First-principles data

According to HSE, tetragonal MgTaPtAu [P4mm, tetragonal] (3 + 3 superlattice) has a density of states within about 0.4 eV of the Fermi energy of 0.359 states/eV per atom.
At the DFT-LDA level, orthorhombic Hf2Ni8AgHg [Pmn21, orthorhombic] (2 + 2 superlattice) (remark: doubtful: it includes the strain energy of another functional's geometry) shows a formation energy per atom of -0.40 eV/atom.
In the lab, AuSn (P63/mmc) shows a volume of 22.35 Å³/atom (diffraction). At the GGA-PBEsol level, yuanjiangite (AuSn) shows a cell volume per atom of 22.6 Å3/atom.
According to HSE, tetragonal MgAs2 [I4122, tetragonal] has a lattice parameter a of 7.924 Å, a c-axis lattice parameter of 4.592 Å, a density ρ of 4.012 g/cm³, a mean NN distance of 2.520 Å and an average distance from As to its 4 nearest neighbors of 2.556 Å.
At the AM05 level, WC-type RuC shows a density of states within about 0.4 eV of the Fermi energy of 0.584 states/eV per atom.
At the r²SCAN level, orthorhombic TiNi5 [Cmmm, orthorhombic] shows a cell volume per atom of 11.1 Å3/atom.
At the r2SCAN+SOC level, orthorhombic PtAuAl [Cmmm, orthorhombic] (1 + 1 superlattice) shows a cell volume per atom of 15.5 Å3/atom.
According to DFT-LDA, tetragonal Hf2Rh3 [I4/mmm, tetragonal] has a density of states within about 0.4 eV of the Fermi energy of 0.625 states/eV per atom.
At the N12 level, cubic Sr2GaNbO6 [Fm-3m, cubic] shows a cell volume per atom of 12.1 Å3/atom.
At the EAM (force field) level, trigonal Co2PdNi3 [P3m1, trigonal] shows a C44 of 56.59 GPa, a maximum zone-centre vibrational frequency of the computational cell of 306.3 cm⁻¹, a Poisson's ratio (Hill) of 0.333, a longitudinal wave velocity of the polycrystalline aggregate of 5.212 km/s, a transverse elastic wave velocity in the polycrystal of 2.610 km/s and a θD^el of 382.9 K.
According to DFT-LDA, orthorhombic Hf2ZnN [Cmcm, orthorhombic] (remark: doubtful: it includes the strain energy of another functional's geometry) has a formation energy per atom of -1.37 eV/atom.
At the r²SCAN level, TaNbPt [Fmmm] shows a density of states within about 0.4 eV of the Fermi energy of 0.768 states/eV per atom.
According to N12, orthorhombic Cu2GeTeSe2 [Cmc21, orthorhombic] has a strong optical absorption onset E_onset at 10 μm⁻¹ of 1.033 eV, a reflectivity at 589 nm of 36.53 %, a refractive index at 589 nm of 3.330, a 589 nm extinction coefficient of 1.496, a refractive index at 193 nm of 2.006 and a 193 nm extinction coefficient of 1.956.
According to PET-OMat-S (machine-learned potential), TaCoMo [Imma] (1 + 1 superlattice) has a shear modulus (VRH average) of 77.74 GPa, a Hill-averaged Young's modulus of 207.9 GPa, a maximum zone-centre vibrational frequency of the computational cell of 322.1 cm⁻¹, a Poisson's ratio (Hill) of 0.337, a longitudinal wave velocity of the polycrystalline aggregate of 5.036 km/s and a transverse elastic wave velocity in the polycrystal of 2.495 km/s.
According to r²SCAN, LaIr2AsSi [I4mm] has a reflectivity at 589 nm of 46.20 %, a refractive index at 589 nm of 3.058, a 589 nm extinction coefficient of 2.504, a refractive index at 193 nm of 2.102 and a 193 nm extinction coefficient of 2.089.
At the r2SCAN+SOC level, orthorhombic Ba2Au2GaSn [Pmc21, orthorhombic] (1 + 1 superlattice) (remark: doubtful: it includes the strain energy of another functional's geometry) shows a formation energy per atom of -0.70 eV/atom.
At the DFT-LDA level, Mg2C [Fm-3m] shows a formation energy per atom of 0.20 eV/atom.
At the GGA-PBEsol level, tetragonal TiGeO4 [I41/amd, tetragonal] (remark: doubtful) shows a reciprocal of the direction-averaged inverse hole effective mass of 1.406 m_0.
According to r2SCAN+D3(BJ), trigonal Mg2ZnAs2 [P3m1, trigonal] has a median of the energy distribution of optical transitions of 4.134 eV.
At the MS2 level, tetragonal BaPtSnGe2 [I4mm, tetragonal] shows a density of states within about 0.4 eV of the Fermi energy of 0.362 states/eV per atom.
At the SevenNet-l3i5 (machine-learned potential) level, orthorhombic Yb2PdPtSb2 [Pmn21, orthorhombic] (2 + 2 superlattice) shows a shear modulus (VRH average) of 25.77 GPa, a Hill-averaged Young's modulus of 69.30 GPa, a Poisson's ratio (Hill) of 0.345, a longitudinal wave velocity of the polycrystalline aggregate of 3.269 km/s, a transverse elastic wave velocity in the polycrystal of 1.592 km/s and a θD^el of 183.9 K.
At the rigid-ion Morse (force field) level, tetragonal BaLi2O2 [I41/amd, tetragonal] shows a B0 of 49 GPa.
At the GGA-PBEsol level, orthorhombic LaYRh2In4 [Amm2, orthorhombic] (1 + 1 superlattice) shows a formation energy per atom of -0.67 eV/atom.
According to PBEsol+DMFT, cubic PdAu [Fd-3m, cubic] (2 + 2 superlattice) has a largest local d moment surviving at long times in the paramagnet of 0.044 μ_B, a largest instantaneous d-shell moment m_inst of 0.642 μ_B and a quasiparticle mass enhancement 1/Z of 1.065.
At the HSE level, CaMnO2 [Pmmn] (2 + 2 superlattice) shows a calculated bandgap energy of 3.07 eV.
According to HSE, Sr4SeSTe2 [Pmm2] has a calculated bandgap energy of 2.48 eV.
At the HSE level, triclinic Cu2InAlS2TeSe [P1, triclinic] (1 + 1 superlattice) shows a calculated bandgap energy of 1.66 eV.
According to PET-OMat-S (machine-learned potential), orthorhombic TiNiGe [Pnma, orthorhombic] has a cell volume per atom of 14.0 Å3/atom.
According to HSE, monoclinic Y2Hf4C3N3 [P2/c, monoclinic] (2 + 2 superlattice) (remark: doubtful: it includes the strain energy of another functional's geometry) has a formation energy per atom of -1.45 eV/atom.
According to GGA-PBEsol, monoclinic LaFeC2 [Cc, monoclinic] has an average distance from La to its 14 nearest neighbors of 2.879 Å.
At the GGA-PBEsol level, orthorhombic RuNiPt4 [Amm2, orthorhombic] shows a density of states within about 0.4 eV of the Fermi energy of 1.609 states/eV per atom, a spin polarization near the Fermi level of -14.36 % and a max. atomic spin moment ms of 0.683 μ_B.
At the r²SCAN level, Cs3RbSn4Bi2Sb2 [Pm] (2 + 2 superlattice) shows a density ρ of 5.293 g/cm³, a mean NN distance of 3.252 Å, a lattice parameter a of 7.871 Å, a cell parameter along the b axis of 4.576 Å, a c-axis lattice parameter of 28.23 Å and a cell angle beta (conventional cell) of 90.03 °.